Calculated properties

Compound & Symmetry & System & Theory & Remark & Volume [Å³ per atom] & experiment \\
\hline
trigonal Ba₂Zn₂O₂SeTe & P3m1, No. 156 & - & SevenNet-0 (machine-learned potential) & - & 25.3 & - \\
cubic magnesium beryllium selenide MgBe₃Se₄ & P4̄3m, No. 215 & - & DFT (r2SCAN) & - & 19.4 & - \\
cubic ordered InAs₀.₂₅P₀.₇₅ & Pm3̄m, No. 221 & - & DFT (LDA) & - & 20.5 & - \\
Ti2CCl2 & P-3m1 & - & r2SCAN+D3(BJ) & - & 15.3 & - \\
monoclinic In₅Sn intermetallic & C2/m, No. 12 & - & DFT (r2SCAN) & - & 26.6 & - \\
cubic BaCaGe₂O₆ & Fm3̄m, No. 225 & - & MACE-MPA-0 (machine-learned potential) & - & 11.8 & - \\
monoclinic AuAg₄Sn intermetallic & C2/m, No. 12 & - & DFT (r2SCAN) & - & 18.3 & - \\
orthorhombic scandium titanium nitride Sc₂TiN₂ & Immm, No. 71 & - & r2SCAN+rVV10 & - & 12.9 & - \\
PdSe2 & P21/c & at 1 GPa & vdW-DF3-opt2 & - & 20.9 & PdSe2 (Pbca) at ambient pressure: volume = 21.20 Å³/atom (diffraction) \\
orthorhombic rubidium potassium palladium bromide RbKPdBr₄ & Pmmm, No. 47 & - & PET-MAD-S 1.6 (machine-learned potential) & - & 35.8 & - \\
rhombohedral potassium rhodium fluoride KRhF₆ & R3̄, No. 148 & - & DFT (LDA) & - & 12.6 & - \\
monoclinic sodium indium bromide Na₂In₃Br₅ & C2/m, No. 12 & - & DFT (PBEsol) & - & 30.9 & - \\
tetragonal Au₈Al intermetallic & I4/mmm, No. 139 & - & DFT (r2SCAN) & - & 17.2 & - \\
monoclinic ordered Hg₀.₇₅Zn₀.₂₅Te & Pm, No. 6 & [100] axis strained uniaxially by -3.6% & PET-MAD-S 1.6+D3(BJ) (machine-learned potential) & - & 32.5 & - \\
Pb2BO3Br & P321 & - & mBEEF & - & 21.6 & - \\
orthorhombic yttrium scandium nitride YScN₂ & Pmmn, No. 59 & - & N12 & - & 12.6 & - \\
hexagonal Ti₃Ir₂NiZn₃ intermetallic & P6̄2m, No. 189 & - & MACE-MPA-0 (machine-learned potential) & - & 14.6 & - \\
Sr2TeCl2 & P-3m1 & - & rVV10 & - & 32.2 & - \\
Pd4Ag4AlGa & Cmmm & - & r2SCAN-L & - & 15.9 & - \\
CuPt-ordered Ga₀.₅Al₀.₅As & - & P = 1.5 GPa & DFT (LDA) & - & 21.8 & - \\
orthorhombic tin carbide Sn₃C & Imm2, No. 44 & - & PET-OMat-S (machine-learned potential) & - & 26.9 & - \\
orthorhombic AuCOBr & Pmmn, No. 59 & - & DFT (LDA) & doubtful: it relaxed to a cell whose proportions differ from the given one's by over 8% & 21.5 & - \\
tetragonal ordered ZnS₀.₅Se₀.₅ & I4̄2d, No. 122 & - & PET-OMat-S (machine-learned potential) & - & 21.8 & - \\
CdZn3Se3Te & P3m1 & - & HISS & - & 25.5 & - \\